Simulation summary

We ran r2SCAN+U on the random-alloy phase of LaTi$_{x}$Cr$_{1-x}$O$_{3}$ (x = 0.75) (Pnma) and found that its alloy mixing energy E$_{mix}$ is 3.6 meV/atom, its symmetric Margules parameter W is 0.097 eV per shared site, its net spin magnetic moment per atom is 0.00 μ_B/atom, its theoretical density is 6.31 g/cc and its deviation from Vegard's law, (V − V$_{Vegard}$)/V$_{Vegard}$ is 0.0 %.

When the point defect F$_\text{Te}$ in tetragonal Ga$_{2}$GeTe (I-42d) is calculated with DD-RSH-CAM, the ε(+1/-1) − E$_{v}$ is 0.61 eV and the E$_{c}$ − ε(+1/-1) is 0.65 eV.

We ran r2SCAN on rhombohedral ZnNi$_{4}$O$_{8}$ (R-3m) and found that its formation enthalpy is -1.1 eV per atom.

When the random-alloy phase of GaTe$_{1-x}$S$_{x}$ (x = 0.886) (P6$_{3}$/mmc) is calculated with r2SCAN+rVV10 (remark: The cell didn't keep the structure that is given, since the atoms of one kind of site moved 0.13 Å together, so its values are those of a distorted form), the formation enthalpy is -0.7 eV per atom.

When Sb on Sn's site next to Sb on Sn's site in rutile SnO2 (P42/mnm) is calculated with HSE06, the spin magnetic moment in the +2 charge state is 0 μB.

We ran r2SCAN+rVV10 on the (100) surface of CdSnAs2 (P-4m2) (ending in CdAs over SnAs) and found that its WF is 5.2 eV.

When the point defect Tm$_\text{W}$ in trigonal TmAcWO$_{6}$ (P312) is calculated with r2SCAN with HSE06 band edges, the zero-phonon line energy E$_{ZPL}$ for capture of an electron by the defect with charge -2 is 2.97 eV, the d$_{FC}$ (electron capture, initial charge state -2) is 1.15 eV, the average vibrational quantum for electron capture by a centre of charge -2 is 37 meV, the lower-bound estimate of the Huang–Rhys parameter S for electron trapping in charge state -2 is 31.4, the classical electron capture barrier for charge state -2 is 0.71 eV and the emission peak energy for radiative electron capture in charge state -2 is 1.81 eV.

We ran r2SCAN+rVV10 with HSE06 band edges on the point defect I$_\text{Se}$ in monoclinic bismuth diselenide (BiSe$_{2}$) (C2/m) (site 4i at 0.35 0 0.39, in the growth that favours it most) and found that its formation energy with the Fermi level at midgap is 1.16 eV.

When the (110) face of cubic hafnium disulfide (HfS$_{2}$) (Fd-3m) (top layer half a plane of HfS$_{2}$, then HfS$_{2}$) is calculated with r2SCAN, the filled surface-state position with respect to the VB maximum is 0.14 eV and the average surface stress (f$_{xx}$ + f$_{yy}$)/2 (positive in tension) is 0.0 N/m.

We ran r2SCAN on Ir in dilute solid solution in orthorhombic ErCd$_{3}$ (Cmcm) (remark: it replaces Cd) and found that its dissolution enthalpy under solute-saturated conditions is 0.50 eV and its volume change ΔV is -9.1 Å³ per solute atom.

When Cr hopping between interstitial positions in tetragonal strontium titanate (SrTiO$_{3}$) (I4/mcm) (tetragonal, +2 charge state, unpaired electrons: 4) is calculated with HSE06 (remark: The search reached its limit of time before it had tried every likely hop, so a lower path is likelier than usual; The lowest form's or the saddle's largest moves, in the smaller cell and then in HSE06, add up to over 0.8 Å, so HSE06's value is less sure), the migration energy (E$_{m}$) for three-dimensional transport is 2.00 eV.

When cubic ZnIn2S4 (Fd-3m) is calculated with r2SCAN with HSE06 band edges, the p-type doping limit above the VBM is 1.30 eV and the n-type Fermi-level limit below the conduction band edge is 0.12 eV.

We ran r2SCAN with HSE06 band edges on S vacancy in SrS2 (I4/mcm) (in the growth that favours it most) and found that its formation energy in the 0 charge state with the Fermi level at the valence band maximum is 1.26 eV.

We ran HSE06 on the Ti$_\text{Zr}$–Mg$_\text{Zr}$ pair in baddeleyite (zirconia) (remark: shallow levels aren't counted) and found that its lowest stable charge state is -3 e.

When the (101) face of tetragonal Sr$_{2}$Bi$_{2}$Ti$_{2}$OF$_{2}$ (I4/mmm) (top layer TiO, then Bi) is calculated with r2SCAN, the WF is 3.4 eV.

When an O-for-Se substitution (O$_{Se}$) in Al$_{2}$BiSe$_{4}$ (P4/nnc, No. 126) is calculated with r2SCAN+rVV10 with HSE06 band edges, the no. of unpaired electrons for defect charge +1 is 1 and the no. of unpaired electrons for defect charge 0 is 0.00.

When the H$_\text{i}$–v$_\text{O}$ pair in anatase (titanium dioxide) is calculated with HSE06 (remark: the atom fills the vacancy; shallow levels aren't counted), the lowest stable charge state is 1 e.

When Mg in dilute solid solution in bcc chromium is calculated with r2SCAN (remark: it replaces Cr), the solution enthalpy referenced to the pure solute element is 1.09 eV, the dissolution enthalpy under solute-saturated conditions is 1.09 eV and the volume change ΔV is 9.1 Å³ per solute atom.

We ran r2SCAN with HSE06 band edges on the point defect v$_\text{N}$ in orthorhombic calcium silicon nitride (site 8c at 0.2 0.57 0.41) (remark: further charges may be stable) and found that its FWHM at 300 K of the luminescence from electron capture by a centre of charge +3 is 0.76 eV.

When rhombohedral Sc$_{2}$GeI$_{2}$ (R-3m) is calculated with HSE06, the calculated 1L band gap is 0.46 eV.

When the point defect As$_\text{P}$ in tetragonal ordered InAs$_{0.5}$P$_{0.5}$ (I-42d) (in the growth that favours it most) is calculated with r2SCAN+rVV10 with HSE06 band edges, the formation energy in the 0 charge state with the Fermi level at the valence band maximum is -0.01 eV.

When the (10-11) face of rhombohedral thallium antimony telluride (TlSbTe$_{2}$) (R-3m) (top layer half a plane of Tl, then Te) is calculated with r2SCAN+rVV10, the average surface stress (f$_{xx}$ + f$_{yy}$)/2 (positive in tension) is 0.0 N/m.

When the (110) surface of Ba3ZrS5 (I4/mcm) (ending in Ba2S2 over BaS2, from the bulk band edges) is calculated with HSE06, the E$_{vac}$ − E$_{VBM}$ is 4.9 eV.

When the point defect Mg$_\text{Al}$ in tetragonal CaAl$_{2}$Te$_{4}$ (P4/nbm) (site 2d at 0.75 0.25 0.5) is calculated with HSE06 (remark: further charges may be stable), the ε(0/-1) − E$_{v}$ is 0.04 eV and the E$_{c}$ − ε(0/-1) is 1.93 eV.

When the F$_\text{i}$–Sn$_\text{In}$ pair in bixbyite indium oxide is calculated with HSE06 (remark: Sn_In–F_i(+1) is lower with its parts further apart), the spin magnetic moment in the +1 charge state is 1 μB.

When monoclinic tungsten mononitride (WN) (Cm) is calculated with r2SCAN, the volume is 11 Å^3/atom. In the lab, WN (P-6m2) shows a volume of 10.23 Å³/atom (diffraction).

When the point defect Cd$_\text{In}$ in rhombohedral CdInPSe (R3m) (in the growth that favours it most) is calculated with r2SCAN+rVV10 with HSE06 band edges, the formation energy in the 0 charge state with the Fermi level at the valence band maximum is 1.23 eV and the formation energy in the -1 charge state with the Fermi level at the valence band maximum is 1.27 eV.

We ran HSE06 on the (001) face of orthorhombic barium metaniobate (C222$_{1}$) (top layer half a plane of O, then O, from the bulk band edges) and found that its E$_{vac}$ − E$_{VBM}$ is 8.3 eV.

When the dilute point defect O$_\text{N}$ in eta-Ta$_{2}$N$_{3}$ is calculated with r2SCAN (remark: Another defect let the crystal relax to a form that is 3 meV per atom lower, so the crystal may be unstable, though in a metal so small a gain may come from the sampling of k-points), the dissolution enthalpy under solute-saturated conditions is -0.02 eV and the volume change ΔV is 0.5 Å³ per solute atom.

We ran r2SCAN on the (100) face of cubic YCuAgIn (F-43m) (top layer YIn, then CuAg) and found that its WF is 3.5 eV.

We ran r2SCAN+rVV10 on PdTeSe (P3m1) and found that its exfoliation energy per unit area is 40.7 meV/Å², its exfoliation energy E$_{exf}$ is 179 meV/atom, its vacuum level shift ΔE$_{vac}$ across the layer is 0.87 eV and its layer height h from lowest to highest nucleus is 2.73 Å.

When the (110) face of tetragonal PdPb$_{2}$ (I4/mcm) (top layer half a plane of Pb, then Pb) is calculated with r2SCAN, the shift of the outer Pb atoms toward the vacuum, relative to the slab midplane is -0.31 Å.